According to M06-SX, tetragonal indium sesquitelluride (I4_1md, no. 109) has a calculated electronic band gap of 2.05 eV. Experiment gives In2Te3 (α, F-43m) a band gap of 1.1 eV (298 K).

At the hybrid DFT (HSE06) level, tetragonal strontium orthoplumbate (I4/mmm, no. 139) shows a calculated electronic band gap of 2.63 eV. Experimentally, Sr2PbO4 (Pbam) has an optical gap of 1.75 eV (roughly, at room temperature, by diffuse reflectance, on a powder).

According to rev-vdW-DF2, tetragonal tetraiodogermane (I-42m, no. 121) has a calculated electronic band gap of 1.25 eV.

At the HSEsol+SOC level, tetragonal Ti4TaC5 (I4/m, no. 87) (at a pressure of 10 GPa) shows a calculated electronic band gap of 0.00 eV.